crystal; space group; system; method; remark; result; expt.
2H-tungsten telluride; -; -1.6% axial strain in the [0001] direction; vdW-DF-cx; -; "strain energy E_s 1.120 meV/atom; uniaxial stress σ (positive in tension) -1.094 GPa"; -
Cd3 S1 Se4 Sn2; Imm2, No. 44; with the lattice vectors of Zn2Cd3SSe4; PBEsol; -; "mean nearest-neighbor separation 2.571 Å; average distance from the Sn site to its 4 nearest neighbors 2.728 Å"; -
Ca1 Ir1 Mn1 Si2; I-4m2, No. 119; -; optB88-vdW; -; "mean density of states in a window of roughly ±0.2 eV centred on E_F 0.543 states/eV per atom; spin polarization near E_F -40.07 %; maximum site-projected spin moment 2.375 μ_B"; -
ordered Mg0.5Cd0.5Te; Pmc2_1, No. 26; -; HSE06; -; calculated energy gap 2.4 eV; -
B5 N4 P1; I-4, No. 82; uniaxial ε_[001] = +2.4%, ε_⊥ = 0; SOGGA11-X; -; calculated energy gap 6.1 eV; -
In3 S1 Se1; P2/m, No. 10; -; vdW-DF3-opt2; -; calculated energy gap 0.0 eV; -
ordered Fe3Sn0.5Ge0.5; P4/mmm, No. 123; with the lattice vectors of Fe6GaGe; r2SCAN; -; lowest zone-centre optic mode frequency (negative when imaginary) 150.1 1/cm; -
In1 V2; I4/mmm, No. 139; -; r²SCAN+rVV10; -; volume 16 Å³/atom; -
Fe1 Mn2 Ni1; Pmm2, No. 25; pressurized to 6 GPa; r2SCAN; -; "length of lattice vector a 2.436 Å; unit-cell parameter b 3.869 Å; lattice parameter c 4.255 Å; density 9.294 g/cm3; mean nearest-neighbor separation 2.385 Å; shortest Ni–neighbor distance in the first coordination shell 2.389 Å"; -
barium indate (Ba2In2O5); P2_1/c, No. 14; -; HSE06; without LO-TO splitting; highest-frequency Γ mode without LO–TO splitting 839 1/cm; -
ordered AlP0.25As0.75; Amm2, No. 38; pressurized to 6 GPa; r2SCAN; -; volume 21 Å³/atom; -
Ge3Si7; I-4m2; -; PBEsol; without LO-TO splitting; highest-frequency Γ mode without LO–TO splitting 493 1/cm; Ge3Si7 (alloy, Fd-3m): highest zone-centre phonon 499 cm⁻¹ (film, Raman)